- clean Cu(111), C atom (bonded to 2 H and 2 C; one of 2 alike) of intact adsorbed BuSH, 1.14 nm⁻² coverage: r²SCAN ΔSCF on r²SCAN+rVV10 geometries (remark: not checked against measurements; the hole is probably overscreened in this small cell) core-level C 1s binding-energy shift (relative to C bonded to 2 H and 2 C in gaseous BuSH, 1.52 and 1.53 Å from its heavy neighbours, after adding the adsorbate-free surface's work function) -0.86 eV, final-state (screening) part of the C 1s shift (relative to C bonded to 2 H and 2 C in gaseous BuSH, 1.52 and 1.53 Å from its heavy neighbours, after adding the adsorbate-free surface's work function) -1.82 eV
- WHCl + H⁺ dissociation channel of isolated WH<sub>2</sub>Cl⁺: ωB97M-V//ωB97X-D3(BJ) (remark: not checked against measurements) E<sub>diss</sub> at 0 K 8.01 eV
- Ru in P6<sub>3</sub>/mmc, free-standing (10-10) slab, 1.17 nm thick,, 10-atomic-layer slab, both surfaces Ru-terminated and cut 0.78 Å above the next layer, T = 300 K, transport along [1-210], projected onto atomic spheres: DFT-r2SCAN (remark: magnetic here, unlike the bulk, perhaps spuriously; functionals differ widely on its moments) relative contribution of atomic layer 1 from the top to the ballistic conductance 11.6 %, relative contribution of atomic layer 2 from the top to the ballistic conductance 10.9 %, relative contribution of atomic layer 3 from the top to the ballistic conductance 9.7 %, relative contribution of atomic layer 4 from the top to the ballistic conductance 8.6 %, relative contribution of atomic layer 5 from the top to the ballistic conductance 9.3 %
- free pair of neutral neon and indium atoms, for the lowest-energy unrestricted determinant found: scalar-relativistic r²SCAN ⟨S²⟩ at 3 Å 0.76
- polar Pca2₁ phase of HfO<sub>2</sub> with 6.25 cat.% Er and compensating vacancies on 1.56% of O sites, Hf<sub>30</sub>Er<sub>2</sub>O<sub>63</sub> SQS (one configuration), (111) film, in-plane strain 0% biaxial, single domain, long axis labelled 1, polarization axis labelled 3 with its sense taken from the fluorite parent: r²SCAN+rVV10 (remark: not checked against measurements) effective d<sub>33</sub> of a film clamped by its substrate, along the film normal -1.72 pm/V
- amorphous multicomponent oxide with In, Ga and Zn cations in a mole ratio of 1:3:2, In atom (bonded to 5 O; 3.97 Å from the defect) at an O vacancy (charge +2; the missing O was bonded to 3 Ga; nearest metals Ga at 1.9 Å, Ga at 1.9 Å, Ga at 2.4 Å, Zn at 2.7 Å and Zn at 3.1 Å): HSE06 on r²SCAN geometries (remark: such values missed their lab check, which had only other elements; a learned potential made the glass) C_Q (e²qQ/h) of ¹¹⁵In -144 MHz
- the gas-phase reaction RuH2(PF3)4 → Ru(PF3)4 + H2: CCSD(T)//PBE0-D3(BJ) (remark: not checked against measurements) enthalpy of reaction at 298 K 162.5 kJ/mol
- CaF2-type CoSi<sub>2</sub>, germanium-vacancy pair (Ge<sub>Si</sub>–V<sub>Si</sub>), in the most stable geometry along its diffusion pathway: RPBE (remark: a rival form or path lies close; not checked against measurements) minimum principal component of the elastic dipole tensor (positive = expansive) -2.0 eV, second-largest principal component of the elastic dipole tensor (positive if the defect expands the lattice) -1.8 eV, largest eigenvalue of the defect force-dipole tensor (positive when the defect expands the lattice) 0.4 eV
- amorphous Ga<sub>2</sub>O<sub>3</sub>, O atom (neighbours Ga at 1.91 Å (which has 5 O), Ga at 2.02 Å (6 O), Ga at 2.33 Å (5 O); H at 0.996 Å; 1.0 Å from the defect) at interstitial H (charge 0; as a hydroxyl; nearest metals Ga at 2.1 Å, Ga at 2.5 Å, Ga at 2.6 Å, Ga at 3.0 Å and Ga at 3.0 Å): HSE06 on r²SCAN geometries (remark: not checked against measurements; a learned potential made the glass; it may ionize in a larger cell; this form is never the stable one in HSE06) oxygen-17 isotropic hyperfine coupling (HFC) -132 MHz, ¹⁷O HFC tensor principal value of least magnitude -120 MHz, ¹⁷O hyperfine tensor eigenvalue of second-largest magnitude -120 MHz, ¹⁷O hyperfine coupling A<sub>zz</sub> (largest-magnitude principal value) -157 MHz
- α-Al2O3 in R-3c, Bi on Al's site, charge 0, atom: Bi with 6 O at 2.14 to 2.34 Å, part of the defect: HSE06 ΔSCF on r²SCAN geometries (remark: such values missed their lab check, which had only other elements; the frozen core may make Bi's shifts too large) Bi 4f core-level shift with respect to Bi_Al in the +2 charge state -2.53 eV
- Si<sub>2</sub>Cl<sub>6</sub> precursor or reactant on an unpassivated monoclinic ZrO<sub>2</sub>(-111) surface, coverage 0.75 per nm², reacted: split into Si2Cl4 (on O and Zr) and 2 × Cl (on Zr), 2 Si-Cl bonds opened: ωB97M-V//r²SCAN+rVV10 (remark: not checked against measurements; other products may be lower) reactive adsorption energy E<sub>ads</sub> vs. gas-phase adsorbate (more negative = stronger binding) -4.54 eV
- abstraction reaction RuCl4 + SiH3 → RuCl3 + SiH3Cl in the gas phase: CCSD(T)//ωB97X-D3(BJ) (remark: the same calculation in ωB97M-V missed its lab check on transition metals' reaction enthalpies; a ground state's spin is unsure) ΔH<sub>rxn</sub> at 298 K -224.4 kJ/mol
- Cl substituting for Ni at the Σ9 (221)[1-10] symmetric tilt grain boundary in CsCl-type NiAl, substituting for Ni 1.6 Å from the boundary plane, one solute atom per 0.74 nm²: DFT-r2SCAN (remark: not checked against measurements; the solute relaxes over 1 Å off that site) E<sub>seg</sub> relative to a substitutional site in bulk NiAl (negative if bound) -0.59 eV
- the reaction Al(CH3)3* + ScCl3* → Al(CH3)3Cl* + ScCl2* on Al/Sc-terminated Al3Sc(111): optB88-vdW//rev-vdW-DF2 (remark: the same calculation in rev-vdW-DF2 missed its lab check; only an estimate, as no saddle converged) E<sub>act</sub> vs. separately adsorbed reactants 1.08 eV
- TiSi<sub>2</sub> in Fddd, lithium dopant on a titanium site: DFT-r2SCAN (remark: not checked against measurements) solution energy of Li relative to bulk Li and bulk Ti 2.83 eV
- α-cristobalite SiO<sub>2</sub>(101) at a single-silanol coverage of 4.9 groups/nm², etch step (*O)3Si(CH3) + HF(g) + H2O(g) → (*O)2SiF(CH3) + *OH + H2O(g) (HF breaking the Si-O back bond, with H2O as the proton's relay), periodic slab with a lateral area of 1.63 nm²: rev-vdW-DF2//r²SCAN+rVV10 (remark: r2SCAN+rVV10 missed its lab check on barriers; a better way to the gas may need less) overall energy barrier (largest increase from any state to a subsequent one, including desorption) 2.02 eV
- first transition state in the aqueous cleavage of the Si-O bond of Si(NH2)(OH)2-OSiH3 (a cluster model of silicon oxynitride) by OH⁻, 3 further explicit waters, etchant at 1 mol/L, associative path; at this point: Si-O forms and H transfer: ωB97M-V/SMD//B3LYP-D4 WBI of the Si–O bond to the leaving group 0.66, IAO atomic charge at the Si centre 1.86 e, net atomic charge of the leaving O from IAO population analysis -1.03 e, WBI of the forming Si–O bond 0.17
- ZrB<sub>2</sub> in P6/mmm: DFT-r2SCAN incompressibility 243 GPa; vs lab value: bulk modulus 240.1 GPa (single crystal, 300 K, rectangular parallelepiped resonance)
- H-covered Si(001)-2×1, reaction Si2H6(g) + H* → SiH3* + SiH4(g) (exchange with a surface group; the molecule's Si atom gives one of its own H atoms to the leaving group, and takes the surface's) at a surface Ge atom next to Si, 2.36 nm² slab cell: transition-state theory on HSE06-D3(BJ)//r²SCAN+rVV10 (remark: not checked against measurements; a higher saddle may lie on the way) base-10 logarithm of the per-site rate (s⁻¹, per free site) of barrier crossing from the gas at 1 Torr and 400 °C -8.1, base-10 logarithm of the per-site rate (s⁻¹, per free site) of barrier crossing from the gas at 1 Torr and 600 °C -5.5, base-10 logarithm of the per-site rate (s⁻¹, per free site) of barrier crossing from the gas at 1 Torr and 800 °C -3.8, base-10 logarithm of the per-site rate (s⁻¹, per free site) of barrier crossing from the gas at 1 Torr and 1000 °C -2.6, log10 of the rate coefficient in s⁻¹ for crossing the barrier out of the adsorbed state at 400 °C -1.1, log10 of the rate coefficient in s⁻¹ for crossing the barrier out of the adsorbed state at 600 °C 2.1
- Ta(NH)Br* → Ta(NH)* + Br* on the N-terminated ε-TaN(10-11) surface: r²SCAN+rVV10//rev-vdW-DF2 (remark: this method puts whole depositions too far uphill) reaction energy for separately adsorbed reactants and products 0.24 eV
- SiMe3Cl adsorbed on a free monolayer of MoS2, undissociated, 0.72 molecules/nm²: RPBE-D3//r²SCAN+rVV10 (remark: not checked against measurements) ΔE<sub>ads</sub> (negative means binding) -0.43 eV
- wurtzite GaN in P63mc, Ta on Ga's site, charge +2, no free-carrier scattering, 1e20 defects/cm³: r²SCAN + T-matrix and Boltzmann transport (remark: this method missed its lab check on dopants that give free carriers; the defect's scattering is probably a little low) mode-averaged phonon-defect scattering rate at 1 THz with only the interatomic force constants (IFCs) perturbed 0.043 ns⁻¹, mode-averaged phonon-defect scattering rate at 1.5 THz with only the interatomic force constants (IFCs) perturbed 0.22 ns⁻¹, mode-averaged phonon-defect scattering rate at 2 THz with only the interatomic force constants (IFCs) perturbed 0.70 ns⁻¹, mode-averaged phonon-defect scattering rate at 3 THz with only the interatomic force constants (IFCs) perturbed 3.4 ns⁻¹, mode-averaged phonon-defect scattering rate at 4 THz with only the interatomic force constants (IFCs) perturbed 12 ns⁻¹, mode-averaged phonon-defect scattering rate at 6 THz with only the interatomic force constants (IFCs) perturbed 31 ns⁻¹
- LiMg<sub>2</sub>Tl in Fm-3m: DFT-r2SCAN (remark: the lattice has imaginary phonons at 295 K in one or more functionals) lattice parameter along the a axis 6.909 Å; vs lab value: a = 6.837 Å (diffraction)
- 4H-SiC in P63mc, Al on Si's site, on the 2b site with 4 C neighbours at a mean 1.89 Å: DFT-r2SCAN no. of unpaired electrons for defect charge 0 1, no. of unpaired electrons for defect charge -1 0.0